PET-OMat-S+D3(BJ) (machine-learned potential) gives a freestanding sheet of MgCl2 (two layers, parallel, Cl over Cl) an interlayer binding energy Eb of the two sheets of 0.133 J m⁻².
In the lab, CaTe (Fm-3m) shows a volume of 31.93 Å³/atom (diffraction). PBE+rVV10L gives rock-salt CaTe (Fm-3m) a volume per atom of 32.1 A^3/atom.
DFT (r2SCAN) gives ordered InP0.5Sb0.5 (R3m) a density of states within about 0.4 eV of the Fermi energy of 0.054 states/eV per atom.
rev-vdW-DF2 gives a freestanding sheet of WSe2 (two layers, turned 180°, Se over Se) an interlayer binding energy Eb of the two sheets of 0.236 J m⁻².
MACE-MPA-0 (machine-learned potential) predicts that PtNiGeSi (Pm) has a ΔEf of -0.49 eV/atom.
optB88-vdW predicts that a freestanding sheet of SnS2 (two layers, parallel, S over Sn) has an E_vac − E_VBM of 6.94 eV.
PET-MAD-S 1.6 (machine-learned potential) predicts that YInN2 (R-3m) has an elastic modulus C44 of 67.32 GPa, a Γ-point frequency of the computational cell's topmost phonon branch of 569.7 cm⁻¹, a polycrystalline Poisson's ratio ν (Hill average) of 0.302, a speed of sound (longitudinal, polycrystalline) of 6.461 km/s, an aggregate shear-wave velocity VS of 3.442 km/s and a θD from elastic constants of 480.8 K.
PBE+D3(BJ) predicts that ZnCdSeTe (P-4m2) (4 + 4 superlattice) (remark: doubtful: the cell isn't fully relaxed) has a hole eff. mass (directional harmonic avg.) of 0.163 m_0.
PET-MAD-S 1.6 (machine-learned potential) gives Mg3Zn3S4Se2 (R3) (1 + 1 superlattice) a Voigt–Reuss–Hill shear modulus of 23.87 GPa, a polycrystalline Young's modulus (Hill) of 63.37 GPa, an elastic modulus C11 of 96.35 GPa, an elastic modulus C12 of 47.02 GPa, an elastic modulus C13 of 39.57 GPa and an elastic modulus C33 of 105.2 GPa.
DFT (PBE) gives Al3PAsSb (P3m1) a theoretical band-gap energy of 0.53 eV.
PET-OMAD-S (machine-learned potential) gives In2Ga2Sb3P (Cmm2) (1 + 1 superlattice) an aggregate shear-wave velocity VS of 2.039 km/s and a θD from elastic constants of 220.6 K.
DFT (PBEsol) gives Si6GeCSn4 (Pmn21) (2 + 2 superlattice) a ΔEf of 0.33 eV/atom.